Simulation summary

* Al3Cu2Ru (space group P4/mmm, No. 123), V_Ru[0] center, 24-atom cell: WC (remark: doubtful) density of states N(E) averaged over approximately EF ± 0.4 eV 0.290 states/eV per atom
* Cu3Au-type InPt3: r²SCAN lattice parameter a 4.019 Å [expt.: a = 3.99 Å (Cu3Au type)]
* Zr2CrN3 (space group Immm), (010) surface, 9.0 Å film: PBEsol surface energy per unit area 1.29 J m⁻²
* AlRh5 (space group Cmmm, No. 65), (010)-oriented surface, 11.4 Å film: r²SCAN work function φ 4.82 eV
* PdSr2Ba (space group Cmcm, No. 63), (001)-oriented surface, 10.4 Å film: r²SCAN surface energy per unit area 0.36 J m⁻²
* P, Te_P center in a sheet, 1 in 48: PBEsol+D3(BJ) (remark: doubtful) work function φ 4.42 eV
* AuCo3Sb12 (space group R-3, No. 148), Co_Sb[0] center (next to 1 Au, 1 Co and 2 Sb), 32-atom cell, from the pure elements: MACE-MPA-0 (machine-learned potential) formation energy 2.42 eV
* YTiVIr2 (space group F222): r²SCAN bulk elastic modulus 169 GPa
* Al5Ru6Ti (space group Cmmm, No. 65), (010)-oriented surface, 19.0 Å film: optPBE-vdW density of states N(E) averaged over approximately EF ± 0.2 eV 0.806 states/eV per atom
* ordered In0.75Al0.25N (space group Pmm2, No. 25), V_N[0] center (next to 4 In), 32-atom cell: r²SCAN average outward relaxation of the first-neighbor shell around the defect -0.083 Å, greatest distance moved by any host atom 0.106 Å
* VPd6Cu5 (space group Cmmm), (010) surface, 11.7 Å film: HSE06 (remark: doubtful: it includes the strain energy of another functional's geometry) surface energy per unit area 1.38 J m⁻²
* Rh2CaGe2 (space group P4/nmm, No. 129), V_Rh[0] center (4-fold site), 30-atom cell, from the pure elements: HSE06 (remark: doubtful: it includes the strain energy of another functional's geometry) formation energy 2.21 eV
* ordered PbSn2S1.5Se1.5 (space group P-3m1, No. 164), (10-10)-oriented surface, 10.8 Å film: LDA calculated band gap 0.37 eV
* GeSe2 (space group I-42d, No. 122), W_Ge center, 1 in 10: HSE06 calculated largest eigenvalue gap in the neighborhood of the Fermi level 1.273 eV, calculated E_LUMO − E_HOMO 1.273 eV [expt.: undoped GeSe2 (amorphous): optical gap 2.2 eV (optical absorption)]
* In5AgAuNi5 (space group Cm, No. 8): TM density of states N(E) averaged over approximately EF ± 0.4 eV 0.503 states/eV per atom
* Ba2PdO3 (space group Immm): PBEsol volume per atom 17.0 Å^3/atom [expt.: volume 17.39 Å³/atom (diffraction)]
* MoTiN2 (space group P63/mmc, No. 194), V_Mo[0] center, 32-atom cell: r²SCAN average outward relaxation of the first-neighbor shell around the defect 0.098 Å, greatest distance moved by any host atom 0.281 Å
* AlIr2Ti (space group I4/mmm, No. 139): optB88-vdW density of states N(E) averaged over approximately EF ± 0.4 eV 0.284 states/eV per atom
* Ge2SbPTe6 (space group Pm, No. 6): rev-vdW-DF2 volume per atom 28.6 Å^3/atom
* PtRh2Ru (space group I-4m2, No. 119), Pt_Rh[0] center (site 1 of 2), 32-atom cell: r²SCAN average outward relaxation of the first-neighbor shell around the defect 0.017 Å, greatest distance moved by any host atom 0.019 Å
* Ba3ScPb2O9 (space group P-3m1), neutral Ba vacancy (site 2 of 2), 30-atom cell, from the pure elements: LDA (remark: doubtful: it includes the strain energy of another functional's geometry) formation energy 10.23 eV
* ZnAu4Mg2Ba (space group R-3m, No. 166), Al_Mg center, 25% Al: r²SCAN density of states N(E) averaged over approximately EF ± 0.4 eV 0.364 states/eV per atom
* Ni4Pt5 (space group C2/m, No. 12): HISS total magnetic moment per atom 0.69 Bohr magnetons per atom
* Ru3Co5 (space group Pmm2): PBEsol+DMFT largest long-lived d-shell local moment in the paramagnetic state 0.843 Bohr magnetons, highest instantaneous on-site magnetic moment of the d electrons 1.644 Bohr magnetons, quasiparticle mass enhancement 2.026
* MgCdZnS3 (space group Imm2), (010) surface, 7.9 Å film: LDA calculated band gap 2.11 eV
* SrSbAsO6 (space group P312, No. 149), (11-20)-oriented surface, 7.7 Å film: PBEsol surface energy per unit area 1.08 J m⁻²
* AuLaAs (space group P3m1, No. 156), (11-20)-oriented surface, 6.6 Å film: PBEsol mean distance to the closest neighbouring atom 2.752 Å, distance between the top and bottom atomic planes of the slab 4.555 Å, minimum distance between any two atoms 2.542 Å
* Hf2TiNi2 (space group Immm), (001) surface, 12.6 Å film: PBEsol density of states N(E) averaged over approximately EF ± 0.2 eV 1.283 states/eV per atom
* Nb3Ta2HfN6 (space group P-6m2, No. 187), N_i[0] center, 48-atom cell, from the pure elements: PET-MAD-S 1.6 (machine-learned potential) formation energy 4.65 eV
* In3AlN3As (space group P3m1), neutral N vacancy (site 3 of 3), 32-atom cell: PBEsol density of states N(E) averaged over approximately EF ± 0.4 eV 0.132 states/eV per atom
* V2MnS6 (space group C2/m, No. 12), free-standing 2D crystal, 1 layer: r2SCAN+D3(BJ) (remark: doubtful: it includes the strain energy of another functional's geometry) formation energy from the elements -0.85 eV atom⁻¹
* LiCaGaN2 (space group P21/c), As substituting for N (site 2 of 2), 1 in 16: SOGGA (remark: doubtful: it includes the strain energy of another functional's geometry) ΔE_sub 2.35 eV